Computed values

| compound | space group | case | theory | remark | result | observed |
|---|---|---|---|---|---|---|
| Al2 As4 Ga3 P1 | R3m, no. 160 | - | DFT-PBE | - | frequency of the lowest Γ-point optical mode (negative values denote imaginary frequencies) 47.87 cm^-1 | - |
| Si5C3Ge2 | Imm2 | - | DFT-PBE | - | volume 13.7 Å³ per atom | - |
| B2 N1 Sb1 | R3m, no. 160 | - | DFT-PBE | - | ρ_calc 5.312 g/cc; mean nearest-neighbour distance 1.790 angstrom; unit-cell edge length a 3.253 angstrom; unit-cell parameter c 16.11 angstrom; average distance from the Sb site to its 4 nearest neighbors 2.195 angstrom | - |
| dinickel orthosilicate (Ni₂SiO₄) | Fd3̄m, no. 227 | spins antiparallel between neighbouring (001) planes | PBEsol+U | doubtful: it includes the strain energy of another functional's geometry | total energy minus that of the run with ferromagnetic starting moments 9.92 meV per Ni atom | - |
| MnCo2NiB4 | Pm | - | DFT-PBEsol | - | ρ_calc 7.418 g/cc; mean nearest-neighbour distance 1.957 angstrom; unit-cell edge length a 3.934 angstrom; lattice parameter b 3.016 angstrom; unit-cell parameter c 5.184 angstrom; angle between the a and c axes of the conventional cell 91.10 deg | - |
| B4 Eu1 Pd4 | P4₂/n, no. 86 | - | PBE+U | - | unit-cell edge length a 7.786 angstrom; unit-cell parameter c 4.045 angstrom | - |
| Hf1 O6 Pb2 Ti1 | P4mm, no. 99 | - | DFT-PBEsol | doubtful | electron effective mass m* 0.95 m0 | - |
| Cd1 Li2 Pb1 | Fm3̄m, no. 225 | - | DFT-PBEsol | - | unit-cell edge length a 6.736 angstrom; ρ_calc 7.249 g/cc; mean nearest-neighbour distance 2.917 angstrom | a = 6.69 Å (diffraction) |
| S3 Se1 W1 Zr1 | P3m1, no. 156 | under biaxial strain of -2.4% in the (0001) plane | PBE+D3(BJ) | - | energy difference ΔE with respect to the unstrained lattice 16.72 meV/atom; mean in-plane stress (negative in compression) -5.757 GPa | - |
| Hf1 O8 Zr3 | P1, no. 1 | - | DFT-PBE | - | unit-cell edge length a 5.179 angstrom; lattice parameter b 5.231 angstrom; unit-cell parameter c 5.365 angstrom; ρ_calc 6.723 g/cc; mean nearest-neighbour distance 2.091 angstrom; shortest bond length from Hf to its first coordination sphere 2.047 angstrom | - |
| Co9 Fe1 | Amm2, no. 38 | at 6 gigapascals | DFT-PBE | - | total magnetic moment per atom 1.68 μ_B/atom | - |
| Mo1 Nb1 S4 | - | freestanding sheet | DFT (LDA) | - | work function Φ 6.24 eV | - |
| hafnium zirconate (HfZrO₄) | P4̄m2, no. 115 | under biaxial strain of +1.5% in the (001) plane | DFT-PBE | without LO-TO splitting | highest Γ-point phonon frequency 626 cm^-1 | - |
| Mn3 Ni1 | Pm3̄m, no. 221 | - | PET-OMat-S (machine-learned potential) | - | E_form -0.06 eV/atom | - |
| Ge1 Si5 W3 | Imm2, no. 44 | under biaxial strain of +1.6% in the (001) plane | DFT-PBE | doubtful | electronic density of states near the Fermi level (within about 0.2 eV) 0.105 states/eV per atom | - |
| Ag5 Al5 Cu2 | P3m1, no. 156 | - | optB88-vdW | - | volume 16.2 Å³ per atom | - |